Computed values

Task: estimate the r2SCAN shifted to the HSE06 gap + spin-orbit coupling result for PbSe in I4/mmm.
Answer: refractive index at long wavelengths 3.90, electronic permittivity 15.2, refractive index at 589 nm 4.83, birefringence at long wavelengths 0.931, birefringence at 589 nm 1.584 and onset of direct absorption at 1 per μm 1.16 eV
Experiment gives PbSe (Fm-3m) a refractive index of 4.65 (at 1240 nm). Experiment gives PbSe (cubic, Fm-3m) an electronic permittivity of 24.

Q: What does DFT-r2SCAN give for Ti5MoC6 in C2/m?
A: The colour CIELAB (L*) is 73, the colour CIELAB (a*) is 0.00, the colour CIELAB (b*) is -4 and the colour CIELAB (C*) is 4.

Q: What does DFT-r2SCAN give for YNi5Sn2 in Immm?
A: The plasma frequency is 3.63 eV, the rms Fermi velocity is 3.08 ×10⁵ m/s, the resistivity times mean free path is 13.0 ×10⁻¹⁶ Ω m², the lowest plasma frequency is 3.53 eV, the highest plasma frequency is 3.72 eV and the resistivity times mean free path along best axis is 11.8 ×10⁻¹⁶ Ω m².

Q: What does r2SCAN+U give for K9Fe2O7 in P213?
A: The mean Bader charge (K) is 0.80 e, the mean Bader charge (Fe) is 1.39 e and the mean Bader charge (O) is -1.42 e.

Q: What does DFT-r2SCAN give for MgGa2Sn2 in P4/mbm?
A: The quadrupole coupling size (Ga) is 15.0 MHz, the highest NQR line (Ga) is 8.00 MHz, the field gradient Vzz (Sn) is -3.24 ×10²¹ V/m² and the field gradient's asymmetry (Sn) is 0.38.

Task: estimate the DFT-r2SCAN result for LiAlSi2O6 in C2/c.
Answer: bulk modulus 147 GPa
As measured, it has a bulk modulus of 145 GPa (resonant ultrasound spectroscopy).

Task: estimate the r2SCAN + spin-orbit coupling result for RbK3O(NO2)2 in Immm.
Answer: valence spin splitting 0.00 meV, valence spin splitting coefficient α 0.00 eV Å, conduction spin splitting 0.00 meV and conduction spin splitting coefficient α 0.00 eV Å

Task: estimate the DFT-r2SCAN result for CaMgPd2 in P4/mmm.
Answer: width of hyperbolic range 0.00 eV and mean interband ε2 from 800 to 2500 nm 23

Q: What does DFT-r2SCAN give for LaAu2Al2 in P4/nmm?
A: The resistivity times mean free path along worst axis is 21.5 ×10⁻¹⁶ Ω m².

Q: What does DFT-r2SCAN give for Ti4V9Al11 in Cmmm?
A: The electrons per atom (filled shells, Ti 3d) is 3.0, the band centre from the Fermi level (filled shells, Ti 3d) is -1.47 eV, the electrons per atom (filled shells, V 3d) is 4.0, the band centre from the Fermi level (filled shells, V 3d) is -1.81 eV, the electrons per atom (filled shells, Al 3p) is 2.4 and the band centre from the Fermi level (filled shells, Al 3p) is -3.51 eV.

Q: What does DFT-r2SCAN give for Y6IrSi2 in P-62m?
A: The mean interband ε2 from 800 to 2500 nm is 33.

Task: estimate the r2SCAN+rVV10 result for Cd3Te2Se in Cc.
Answer: electron density of states mass 0.093 m_e, effective density of conduction states at 300 K 7.2e+17 per cm³, distance to the next conduction band 1.15 eV, hole mass 0.65 m_e, hole density of states mass 1.1 m_e and effective density of valence states at 300 K 3e+19 per cm³

Task: estimate the DFT-r2SCAN result for ScMgGaAl in Pmmm.
Answer: field gradient Vzz (Sc) -0.63 ×10²¹ V/m², field gradient's asymmetry (Sc) 0.49, quadrupole coupling size (Sc) 3.36 MHz, highest NQR line (Sc) 0.702 MHz, field gradient Vzz (Mg) -0.53 ×10²¹ V/m² and field gradient's asymmetry (Mg) 0.97

Q: What does DFT-r2SCAN give for Ba4Pd3NbO12 in R-3m?
A: The resistivity times mean free path along worst axis is 186 ×10⁻¹⁶ Ω m² and the spin polarisation of current is 100 %.

Q: What does DFT-r2SCAN give for Rb6PuO6 in R-3?
A: The site moments (Pu) is 2.13 μB and the site moments (O) is -0.08 μB.

Q: What does r2SCAN+rVV10 give for Ba2YGeS5 in Cmc21?
A: The volume is 26.4 Å³ per atom.